First-principles data

hexagonal W₃NbSe₈ (space group P6̄m2) was studied in DFT (LDA) (remark: doubtful: it includes the strain energy of another functional's geometry), where its enthalpy of formation equals -0.66 eV per atom.
tetragonal MnCdTe₂ (space group I4̄2d) (at 1.5 GPa) was studied in DFT (PBE), where its largest local spin magnetic moment μ_spin equals 4.110 Bohr magnetons.
Within DFT (PBE), monoclinic Zn₂SnCdO₄ (space group C2/m) is found to have an average distance from the Cd site to its 6 nearest neighbors of 2.385 Å.
trigonal ordered HgS₀.₅Se₀.₅ (space group P3m1) was studied in SevenNet-0 (machine-learned potential) (remark: without LO-TO splitting), where its highest Γ-point phonon frequency equals 222 cm⁻¹.
rhombohedral ordered CdSe₀.₅Te₀.₅ (space group R3m) was studied in DFT (PBEsol), where its relative energy E_rel (reference: P3m1 structure) equals -1.17 meV per atom.
A sheet of CuBr was studied in rSCAN, where its effective mass of electrons equals 0.41 m0.
Within DFT (PBE), tetragonal HgMn₂Te₃ (space group I4̄m2) (ferromagnetic) (remark: doubtful: it includes the strain energy of another functional's geometry) is found to have an enthalpy of formation of -0.09 eV per atom.
Within hybrid DFT (HSE06), tetragonal V₂GdNdO₆ (space group P4/mmm) (remark: doubtful) is found to have a net magnetic moment μ of 1.40 μB/atom.
When Fe2O3 (γ) is measured, the saturation moment per atom is 0.46 μB (0 K). rhombohedral diiron trioxide (space group R3̄c) was studied in WC, where its net magnetic moment μ equals 0.40 μB/atom.
Within DFT (LDA), trigonal MgGe₂TiTe₅ (space group P3m1) (remark: doubtful: it includes the strain energy of another functional's geometry) is found to have an enthalpy of formation of -0.34 eV per atom.
Within MACE-MPA-0 (machine-learned potential), Ga5Al5C6N2 (space group P3m1) is found to have an enthalpy of formation of -0.05 eV per atom.
Measurements on AgCaAs (P-62m) find a volume of 21.32 Å³/atom (diffraction). Within DFT (PBE), hexagonal AgCaAs (space group P6̄2m) is found to have an atomic volume of 21.8 A^3/atom.
rhombohedral In₂NSb (space group R3m) was studied in DFT (LDA), where its density of states within about 0.2 eV of the Fermi energy equals 0.334 states/eV per atom and its avg. Fermi velocity vF equals 5.196 10⁵ m/s.
Within DFT (r2SCAN), tetragonal Cu₂Ni₂N (space group P4/mmm) is found to have an atomic volume of 10.5 A^3/atom.
rhombohedral RuHgP₂ (space group R3m) (at 6 GPa) was studied in DFT (PBE), where its atomic volume equals 19.9 A^3/atom.
Ti5W3C4 (space group R3m) (+1% biaxial strain in the (0001) plane) was studied in vdW-DF-cx, where its density of states within about 0.4 eV of the Fermi energy equals 0.668 states/eV per atom.
monoclinic In₂GeSiO₇ (space group C2/m) (C2/m configuration, 100% heteroatomic pairs) was studied in DFT (r2SCAN), where its atomic volume equals 12.5 A^3/atom.
Within DFT (PBEsol), SrCaGaTaO6 (space group I-4) (+2.4% biaxial strain in the (001) plane) (remark: doubtful) is found to have an effective mass of electrons of 0.89 m0.
Within revPBE, a two-dimensional structure of BiSb₃Se₆ is found to have an electron affinity (EA) of 4.68 eV.
Within MACE-MPA-0 (machine-learned potential), In3ScO6 (space group R3) is found to have a K0 of 156 GPa.
cubic InPd (space group Pm3̄m) ((001) plane strained biaxially by +2%) was studied in DFT (PBE), where its density of states within about 0.2 eV of the Fermi energy equals 0.394 states/eV per atom, its ΔE vs. the undeformed cell equals 3.735 meV per atom and its direction-averaged in-plane stress σip (positive for tension) equals 1.896 GPa.
Within DFT (r2SCAN), calcite-type InBO3 (space group R-3c) (-4.5% biaxial strain in the (10-10) plane, other dimensions held) (remark: doubtful) is found to have a ΔE vs. the undeformed cell of 59.66 meV per atom.
Hf2ZrNbO8 (space group Pmm2) was studied in DFT (PBE) (remark: doubtful: it includes the strain energy of another functional's geometry), where its enthalpy of formation equals -3.19 eV per atom.
Within DFT (PBE), monoclinic ordered Mg₀.₅Cd₀.₂₅Zn₀.₂₅Te (space group Pm) is found to have an enthalpy of formation of -0.66 eV per atom.
Measurements on Cs2O (R-3m) find a smallest direct gap of 2.2 eV (powder, 4.2 K, optical absorption). rhombohedral dicesium oxide (space group R3̄m) was studied in PBE0@PBE, where its calculated smallest direct gap equals 3.039 eV.
tetragonal Co₄Sc₄Ge₇ (space group I4/mmm) was studied in DFT (PBE), where its largest local spin magnetic moment μ_spin equals 0.000 Bohr magnetons.
monoclinic Cu₂AgGe (space group Pm) ([010] axis strained by -4.5%, remaining dimensions unchanged) was studied in DFT (r2SCAN), where its average distance from each atom to its closest neighbor equals 2.521 Å, its smallest first-neighbour distance of germanium equals 2.470 Å and its distance from germanium to the furthest atom in its first coordination sphere equals 3.110 Å.
orthorhombic CuCo₈NbTi₂ (space group Pmm2) ((001) plane strained biaxially by +1%) was studied in MS2, where its calculated band gap equals 0.00 eV.
MgCuPBr (space group Pmm2) (on the lattice of MgCuPI) was studied in DFT (PBEsol), where its density of states within about 0.2 eV of the Fermi energy equals 0.354 states/eV per atom and its avg. Fermi velocity vF equals 4.174 10⁵ m/s.
Ga6AlN7 (space group C2/m) was studied in r²SCAN+rVV10, where its enthalpy of formation equals -0.43 eV per atom.
MgCaZnO3 (space group P3m1) was studied in MACE-MPA-0 (machine-learned potential), where its lowest q = 0 optical phonon frequency ν_opt (minus sign if imaginary) equals 61.00 cm⁻¹.
orthorhombic Nb₂TaC₃ (space group Cmmm) was studied in MACE-MPA-0 (machine-learned potential), where its enthalpy of formation equals -0.58 eV per atom.